Calculated properties

Formula & Space group & System & Theory & Result & expt. \\
\hline
ZnTe & P6422 & - & LDA & computed energy band gap 0.58 eV & ZnTe (cubic, F-43m): band gap = 2.25 eV (300 K) \\
PbO & - & freestanding sheet & PBE0@PBE & ionization potential 5.77 eV & - \\
Ba$_2$ZrSnO$_6$ & P4/mmm & - & HSE06@PBE & computed energy band gap 4.04 eV & BaZr0.5Sn0.5O3 (alloy, Pm-3m): band gap = 4.2 eV (UV-vis diffuse reflectance at room temperature) \\
YRe$_2$SiC & Cmcm & -1% (001) biaxial strain & PET-OMat-S (machine-learned potential) & mean atomic volume 15.5 Å³/atom & - \\
ordered Zn$_{0.25}$Cd$_{0.75}$S & P$\bar{4}$3m & - & WC & VRH shear modulus G 20.53 GPa; polycrystalline Young's modulus (Hill) 55.97 GPa; C$_{11}$ 84.17 GPa; C$_{12}$ 60.13 GPa; C$_{44}$ 29.38 GPa & - \\
HfTaVSi$_6$ & P2 & - & PBEsol & near-Fermi-level density of states (DOS, window half-width ≈ 0.2 eV) 0.268 states/eV per atom & - \\
LiV$_2$O$_4$ & Fd$\bar{3}$m & +1.5% (001) biaxial strain & rSCAN & magnetic moment per atom 0.43 μB/atom & - \\
Au & Im-3m & - & PBEsol & near-Fermi-level density of states (DOS, window half-width ≈ 0.2 eV) 0.285 states/eV per atom; ⟨v$_F$⟩ 13.96 10⁵ m/s & - \\